Simulation summary

crystal, symmetry, method, atomic volume [Å³/atom], measured
rhombohedral perovskite BiAlO3, -, GGA-PBE, 11, -
ordered Hf0.5Ti0.5O2, P2/c, SevenNet-0 (machine-learned potential), 13, -
PdSe2, Pa-3, DFT-LDA, 19, PdSe2 (Pbca): volume 21.20 Å³/atom (diffraction)
Hf2ZrSn3N8, C2/m, PET-OMat-S (machine-learned potential), 14, -
B2PN, Pmc2_1, SevenNet-l3i5 (machine-learned potential), 8, -
AuCu3-type LaBi3, -, MACE-MPA-0 (machine-learned potential), 32, -
NiPt3Pd2Au2, Fmm2, GGA-PBE, 16, -
Th3FePt2Pb3, P-6, r²SCAN, 24, -
Ni2AuSn, Fm-3m, GGA-PBEsol, 14, -
In2GaSe2S, Cm, PBE+D3(BJ), 27, -
Ga2CO, R3m, GGA-PBEsol, 12, -
InAlCO, P3m1, GGA-PBEsol, 14, -
TiCuAl2, P4/mmm, PET-MAD-S 1.6 (machine-learned potential), 14, -
Al2In2P2AsSb, Pm, r²SCAN, 26, -
Sc4AlInN6, C2/m, PET-OMat-S (machine-learned potential), 11, -
CaZn2Cu3, Cmmm, r²SCAN, 16, -
Ti2MoNiSi4, Pm, GGA-PBE, 14, -
Cu4ZnHgSi2Se8, C2, GGA-PBE, 23, -
Ti, P6/mmm, spline MEAM (force field), 17, Ti (P63/mmc): volume 17.66 Å³/atom (diffraction)
Hf2GeSi3N8, Pm, PET-MAD-S 1.6+D3(BJ) (machine-learned potential), 12, -
CoNiTiSnO6, R3, GGA-PBEsol, 11, -
In2Ga2P3Bi, Cm, MACE-MPA-0 (machine-learned potential), 26, -
SnSi2, Imm2, PET-MAD-S 1.6 (machine-learned potential), 25, -
BN, P-6m2, optB86b-vdW, 9, BN (F-43m): volume 5.91 Å³/atom (diffraction)
ordered In0.6Ga0.4, I4/mmm, PET-OMat-S (machine-learned potential), 24, -
Ga2AsN, P-4m2, r²SCAN+D4, 16, -
Ti4AlSi4Ge3, C2, GGA-PBE, 15, -
TaVNbN3, P3, TPSS, 11, -
cubic InN, -, SevenNet-l3i5 (machine-learned potential), 16, InN (P63mc): volume 15.39 Å³/atom (diffraction)
MgPbCSe, R3m, PET-OMat-S (machine-learned potential), 24, -
ScZn3, P6_3/mmc, PET-OMAD-S (machine-learned potential), 16, -
Pt3S2Se4, C2/m, PBE+D3(BJ), 19, -